Compound	Space group	Case	experiment	Method	Remark	Highest spin magnetic moment among all atomic sites [Bohr magnetons]
monoclinic ZnCuP2O7	C2	-	-	r2SCAN	-	0.740
CaCoOS	Cmc21	-	CaCoOS (P63mc): ordered moment = 2.72 μB (for Co, 8 K, neutron powder diffraction)	r2SCAN	-	2.253
U3Sb4	I-43d	-	ordered moment = 1.72 μB (Th3P4 type, for U, U1-4 sites, net moment along [001])	TM	-	2.059
rhombohedral lanthanum aluminum oxide	R-3c	Ta at the Al position, 1 of 8 replaced	-	WC	doubtful: differences from other cells or methods may come from unequal k-meshes, smearings or other settings	0.897